DFT results

Calculations on MgPuO₂(OH)₄·2H₂O [I4, no. 79] with HSE06 yield a heat of formation of -1.53 eV atom⁻¹.
With r2SCANh, we obtain for NaLiGeF₆ [R3, no. 146] a heat of formation of -2.95 eV atom⁻¹.
Calculations on EuTcH₈ [C2/m, no. 12] with r2SCAN yield a heat of formation of -0.29 eV atom⁻¹.
With HSE06, we obtain for LiSr₆Lu₁₇O₃₂ [Pm, no. 6] a heat of formation of -3.41 eV atom⁻¹.
With r2SCAN+D4, we obtain for orthorhombic Sb₂Se₃ a heat of formation of -0.29 eV atom⁻¹. Measurements on it find a formation enthalpy of -128 kJ/mol, or -0.265 eV per atom (at 298.15 K, by direct synthesis calorimetry).
With PBE, we obtain for B2 IrGa a heat of formation of -0.36 eV atom⁻¹. Experiment gives IrGa (Pm-3m) a formation enthalpy of -86.6 kJ/mol (298 K, direct synthesis calorimetry).
With r2SCAN, we obtain for ordered Cs₀.₅Na₁.₅ThF₆ [P-1, no. 2] a heat of formation of -3.83 eV atom⁻¹.
Calculations on BaZnBi₂ [I4/mmm, no. 139] with r2SCAN yield a heat of formation of -0.61 eV atom⁻¹.
With r2SCAN+D4, we obtain for CuSCN [P6₃mc, no. 186] a heat of formation of 0.14 eV atom⁻¹.
Calculations on CaCu₂O₂ [I-42d, no. 122] with r2SCAN yield a heat of formation of -1.50 eV atom⁻¹.
Calculations on CaFe2O4-type NaCr₂O₄ with r2SCAN+U+rVV10 yield a heat of formation of -2.23 eV atom⁻¹.
With r2SCAN+rVV10, we obtain for CsPbBiBr₆ [P-1, no. 2] a heat of formation of -1.18 eV atom⁻¹.
Calculations on Y₂Rh [I4/mcm, no. 140] with r2SCAN yield a heat of formation of -0.61 eV atom⁻¹.
With PBE, we obtain for ZrTaP [P4/nmm, no. 129] a heat of formation of -0.93 eV atom⁻¹.
Calculations on Hf₂BN [Cmcm, no. 63] with r2SCAN yield a heat of formation of -1.34 eV atom⁻¹.
Calculations on ordered SrSe₀.₅S₀.₅ [Fd-3m, no. 227] with r2SCAN+rVV10 yield a heat of formation of -2.43 eV atom⁻¹.
With r2SCAN, we obtain for YbMgAg [Pnma] a heat of formation of -0.29 eV atom⁻¹.
Calculations on YWO3N [Cc] with r2SCAN+rVV10 yield a heat of formation of -2.60 eV atom⁻¹.
Calculations on ZrNb₃ [Cmmm, no. 65] with r2SCAN yield a heat of formation of 0.08 eV atom⁻¹.
With r2SCAN+U, we obtain for Ca₂LaMn₂O₇ [I4mm, no. 107] a heat of formation of -2.84 eV atom⁻¹.
Calculations on MnZn2P2 [Fdd2] with r2SCAN+rVV10 yield a heat of formation of -0.28 eV atom⁻¹.
With r2SCAN, we obtain for MgCuAs [Pnma, no. 62] a heat of formation of -0.43 eV atom⁻¹.
Calculations on RhSnS [P2₁/c, no. 14] with PBE yield a heat of formation of -0.48 eV atom⁻¹.
With r2SCAN, we obtain for Co₃S₄ [P-3m1, no. 164] a heat of formation of -0.40 eV atom⁻¹. Experiment gives Co3S4 (cubic, Fd-3m) a formation enthalpy of -0.5315 eV/atom (298 K).
With r2SCAN, we obtain for chalcopyrite ZnSiSb₂ a heat of formation of -0.03 eV atom⁻¹.
With r2SCANh, we obtain for CuB₂PS₂ [I-4m2, no. 119] a heat of formation of -0.40 eV atom⁻¹.
With r2SCAN, we obtain for CaPr₃Ga₂ [P-3m1, no. 164] a heat of formation of -0.45 eV atom⁻¹.
With r2SCAN, we obtain for K₃LiSiO₄ [C2, no. 5] a heat of formation of -2.29 eV atom⁻¹.
With HSE06, we obtain for LiNdGeO₄ [Pbcn, no. 60] a heat of formation of -2.55 eV atom⁻¹.
With r2SCAN, we obtain for Nb₂C₃ [I-43d, no. 220] a heat of formation of 0.12 eV atom⁻¹.
Calculations on LiTaO₃ [Pnma, no. 62] with r2SCAN yield a heat of formation of -2.83 eV atom⁻¹. When LiTaO3 (rhombohedral, R3c) is measured, the formation enthalpy is -1416 kJ/mol (powder, 298 K, oxide melt solution calorimetry with thermochemical cycle).
Calculations on KTi₂F₉ [P4/mmm, no. 123] with r2SCAN yield a heat of formation of -3.52 eV atom⁻¹.